First-principles data

According to r²SCAN, chromium cobalt silicide (CrCoSi) (Pnma) has a magnetic moment per atom of 0.00 μB/atom. According to r2SCAN+rVV10, intermetallic MnIr2 (I4/mmm) has a magnetic moment per atom of 0.00 μB/atom. According to r²SCAN, corundum-type Ti2O3 (R-3c) has a magnetic moment per atom of 0.00 μB/atom. According to r2SCAN+rVV10, MgMnSiO4 (Pnma) has a magnetic moment per atom of 0.00 μB/atom. At the HSE06 level, ordered CaZr0.5Ti0.5GeO5 (P-1) shows a magnetic moment per atom of 0.00 μB/atom. According to r²SCAN, RuPt3 (P4/nmm) has a magnetic moment per atom of 0.00 μB/atom. At the r²SCAN level, cesium zinc iodide (Cs2ZnI4) (Pnma) shows a magnetic moment per atom of 0.00 μB/atom. At the r²SCAN level, Ti2CS (P63/mmc) shows a magnetic moment per atom of 0.00 μB/atom. At the r²SCAN level, Sc3AuO (Imma) shows a magnetic moment per atom of 0.00 μB/atom. At the r²SCAN level, CoNi (R-3m) shows a magnetic moment per atom of 1.27 μB/atom. In experiments on Co0.5Ni0.5 (alloy, Fm-3m), the saturation moment per atom is 1.14 μB. According to r²SCAN, intermetallic NaHgIn (P-6m2) has a magnetic moment per atom of 0.00 μB/atom. At the r²SCAN level, Li5TaO5 (C2/m) shows a magnetic moment per atom of 0.00 μB/atom. At the r²SCAN level, erbium copper sulfide (ErCu3S3) (R-3) (remark: 4f moments left out) shows a magnetic moment per atom of 0.00 μB/atom. According to r2SCANh, CaTi2SnO6 (Amm2) has a magnetic moment per atom of 0.00 μB/atom. According to r²SCAN, ordered MgSn0.5Ge0.5N2 (Pc) has a magnetic moment per atom of 0.00 μB/atom. At the r²SCAN level, intermetallic FeIr5Al6 (Cmmm) shows a magnetic moment per atom of 0.00 μB/atom. According to r²SCAN, NaInP2Se6 (P-31c) has a magnetic moment per atom of 0.00 μB/atom. At the r²SCAN level, strontium tungsten nitride (Sr2W2N5) (C2/m) shows a magnetic moment per atom of 0.00 μB/atom. At the r2SCAN+rVV10 level, Al2Ge2O7 (C2/c) shows a magnetic moment per atom of 0.00 μB/atom. At the r2SCAN+rVV10 level, strontium indium arsenide (SrInAs) (Pnma) shows a magnetic moment per atom of 0.00 μB/atom. At the r²SCAN level, V2Ru3Si (Cmmm) shows a magnetic moment per atom of 0.27 μB/atom. At the r2SCAN+rVV10 level, 1T-CrTe2 (P-3m1) (remark: the magnetic order is undecided) shows a magnetic moment per atom of 0.85 μB/atom. In experiments on CrTe2 (P-3m1), the saturation moment per atom is 0.7 μB (magnetisation). At the r2SCAN+U level, sodium copper oxide (NaCuO2) (C2/m) shows a magnetic moment per atom of 0.00 μB/atom. According to r²SCAN, titanium vanadium gallium carbide (TiV3Ga2C2) (P3m1) has a magnetic moment per atom of 0.00 μB/atom.